According to DFT (PBEsol), CsCl-type YCu has a K0 of 78 GPa. Experimentally, YCu (Pm-3m) has a bulk modulus of 70.1 GPa (single crystal, from measured single-crystal elastic constants).
According to DFT-LDA, Rb3AgBr4 (Pm-3m) (remark: doubtful: it includes the strain energy of another functional's geometry) has an alloy formation enthalpy from the Fm-3m parent compounds RbBr and AgBr of 121.9 meV/atom.
At the DFT (PBEsol) level, ordered In0.5Al0.5P (P-4m2) shows a c33 of 107.5 GPa, a c44 of 49.83 GPa, a Poisson's ratio (Hill) of 0.287, an empirically estimated Vickers hardness of 5.755 GPa, a polycrystalline longitudinal sound velocity of 5.848 km s⁻¹ and a polycrystalline shear wave velocity of 3.199 km s⁻¹.
At the DFT (PBE) level, B1 TlCl shows a Poisson's ratio (Hill) of 0.327. When TlCl (Pm-3m) is measured, the Poisson's ratio is 0.33.
At the MACE-MPA-0 (machine-learned potential) level, silver subfluoride (Ag2F) (under uniaxial strain of +2% in the [1-100] direction, other dimensions fixed) shows a total energy per atom referenced to zero strain of 1.707 meV/atom and a uniaxial stress (+ tensile, − compressive) of 1.726 GPa.
According to r2SCAN meta-GGA, Ba2RuTaO6 (Fm-3m) has a density of electronic states g(E) within roughly 0.2 eV on either side of the Fermi level of 0.322 states/eV per atom, a spin polarization near the Fermi level of -99.84 % and a highest spin moment of any atom of 0.778 μB.
According to GW (G₀W₀@PBEsol), zinc-blende SiC (+2.4% [110] uniaxial strain) has a computed minimum direct energy gap of 5.384 eV. Experimentally, unstrained SiC (cubic, F-43m) has a smallest direct gap of 6.0 eV (300 K).
According to DFT (PBE), rhombohedral KNbO3 (R3m) (+1% [0001] uniaxial strain) has a volume per atom of 13.5 Å3/atom. In the lab, unstrained KNbO3 (P4mm) shows a volume of 12.98 Å³/atom (diffraction).
At the HSE03 level, half-Heusler LuPtSb (F-43m) shows a computed minimum direct energy gap of 0.430 eV.
According to r2SCAN meta-GGA, rock-salt LaS (Fm-3m) (-1% biaxial strain in the (001) plane) has a density of electronic states g(E) within roughly 0.2 eV on either side of the Fermi level of 0.547 states/eV per atom, an average Fermi velocity of 7.257 10⁵ m/s, an unscreened plasma energy averaged over polarisation directions of 5.896 eV, an intraband plasma frequency ωp (E ∥ ab) of 5.936 eV, a Drude plasma energy ħω_p along the c axis of 5.816 eV and a direction-averaged ρλ of 11.13 10⁻¹⁶ Ω m².
According to DFT (PBE), LaNi2Si2 (I4/mmm) has a volume per atom of 16.4 Å3/atom.
At the DFT (PBEsol) level, NaCl-type ScSb shows a K0 of 72 GPa. Experimentally, it has a bulk modulus of 58 GPa (powder, synchrotron X-ray diffraction under pressure).